DFT results

mBEEF predicts that orthorhombic Ge1 Ni1 Zr1 [Pnma, orthorhombic] has a density of states within about 0.4 eV of the Fermi energy of 0.441 states/eV per atom.

rVV10 predicts that rhombohedral Al4 C1 Cl6 O1 [R3m, rhombohedral] (1 GPa) (remark: doubtful) has an effective mass of electrons of 1.54 m_0.

rVV10 predicts that monoclinic CHN₅O₃ [Cc, monoclinic] (remark: doubtful) has an effective mass of electrons of 9.32 m_0.

r2SCAN predicts that tetragonal Al2 Co1 Fe1 Ir2 Ta2 [P4̄m2, tetragonal] has a magnetization M of 0.37 μ_B/atom.

r2SCAN predicts that GeSnC [Fdd2] (remark: doubtful: the cells may differ in a second way, such as a distortion that only some of them made, so their differences needn't come from the stated change) has a density of states within about 0.4 eV of the Fermi energy of 0.309 states/eV per atom.

r2SCAN predicts that orthorhombic Cl1 H2 K1 O1 [Pmma, orthorhombic] has a Hill-averaged shear modulus GH of 6.14 GPa, a VRH Young's modulus of 16.55 GPa, a Hill-averaged Poisson ratio of 0.347, a polycrystalline longitudinal sound velocity of 3.964 km/s and a vt (polycrystal) of 1.918 km/s.

HSE06 predicts that cubic Pb6 Se8 Si1 [F4̄3m, cubic] has a calculated smallest valence-to-conduction band gap at the same k-point of 2.462 eV.

DSH predicts that tetragonal ordered Ga₀.₂Al₀.₈Sb [I4̄m2, tetragonal] has a calculated smallest valence-to-conduction band gap at the same k-point of 1.603 eV. Experimentally, Ga0.2Al0.8Sb (alloy, F-43m) has a band gap of 1.49 eV (300 K, cast ingot, p-type 8.6e17 to 2.8e18 cm-3, optical).

HSE06 gives triclinic ordered Pt₅Se₀.₅S₃.₅ [P1, triclinic] a calculated VBM–CBM gap of 0.00 eV.

SevenNet-0 (machine-learned potential) predicts that monoclinic Ni8 Pd1 Pt2 [C2/m, monoclinic] has a Hill-averaged shear modulus GH of 55.40 GPa, a VRH Young's modulus of 154.4 GPa, a Hill-averaged Poisson ratio of 0.393, a polycrystalline longitudinal sound velocity of 5.125 km/s, a vt (polycrystal) of 2.150 km/s and a ΘD (elastic) of 314.7 K.

PET-OMAD-S (machine-learned potential) predicts that orthorhombic ordered GeS₀.₂₅Se₀.₂₅Te₀.₅ [Cmmm, orthorhombic] has an atomic volume of 23.2 Å^3/atom.

PBEsol gives thortveitite-type indium pyrosilicate (under uniaxial strain of +1.6% in the [001] direction) an atomic volume of 12.1 Å^3/atom. Measurements on unstrained In2Si2O7 (C2/m) find a volume of 11.89 Å³/atom (300 K, diffraction).

r2SCAN gives monoclinic Pt7 Ta1 [C2/m, monoclinic] a power reflection coefficient at 589 nm of 67.07 %, an index of refraction n for 589 nm light of 3.334, an extinction coefficient κ (λ = 589 nm) of 4.660, an index of refraction n for 193 nm light of 1.353 and an extinction coefficient κ (λ = 193 nm) of 1.781.

r2SCAN predicts that monoclinic C1 In1 S1 Sc1 [P2/m, monoclinic] (under uniaxial strain of +1% in the [001] direction) has a cell parameter a of 6.074 Å, a lattice parameter b of 3.506 Å, a lattice constant c of 6.463 Å, a ρ of 5.227 g/cm³, a mean nearest-neighbour (NN) spacing of 2.421 Å and a shortest S–neighbor distance in the first coordination shell of 2.679 Å.

HSE06 predicts that monoclinic Cd1 Cu4 S7 Si2 [C2, monoclinic] has a mean Cd-site bond distance (CN = 4) of 2.535 Å.

r2SCAN gives trigonal Fe1 O6 Ru1 Sr1 [P3̄1c, trigonal] (-4.5% biaxial strain parallel to (0001), zero out-of-plane strain) (remark: doubtful: two programs disagree under PBEsol) a largest on-site spin moment of 2.410 μ_B and a strain energy Es of 59.02 meV per atom.

BEEF-vdW gives triclinic ordered InAl₀.₅Ga₀.₅Se₃ [P1, triclinic] an effective mass of electrons of 0.17 m_0.

PBEsol+D3 gives rhombohedral ordered Ga₀.₆₂₅Al₀.₃₇₅Bi [R3m, rhombohedral] (remark: doubtful: it includes the strain energy of another functional's geometry) a formation energy per atom of 0.09 eV atom⁻¹.

PET-OMAD-S (machine-learned potential) predicts that orthorhombic ordered Mg₀.₅Hg₀.₅Te [Pmn2₁, orthorhombic] has a compression modulus of 37 GPa.

PBEsol+DMFT predicts that orthorhombic Co1 Mn1 Y1 [Pmma, orthorhombic] has a largest screened d-shell local moment in the paramagnetic phase of 0.573 μ_B, a largest instantaneous d-shell moment m_inst of 2.115 μ_B and a quasiparticle mass enhancement of 1.550.

HSE06 predicts that rhombohedral Ag1 O2 Tl1 [R3̄m, rhombohedral] (remark: doubtful) has a calculated VBM–CBM gap of 0.25 eV.

r2SCAN gives Pt2Sn3 [P63/mmc] a density of states within about 0.2 eV of the Fermi energy of 0.309 states/eV per atom.

MACE-MPA-0 (machine-learned potential) gives tetragonal Mo1 O5 Ta1 [P4/nmm, tetragonal] an elastic tensor component C44 of 34.58 GPa, a Hill-averaged Poisson ratio of 0.334, a polycrystalline longitudinal sound velocity of 4.941 km/s, a vt (polycrystal) of 2.468 km/s and a ΘD (elastic) of 335.3 K.

r2SCAN-L gives rhombohedral Cd1 Cr1 F6 [R3̄, rhombohedral] a largest on-site spin moment of 1.845 μ_B.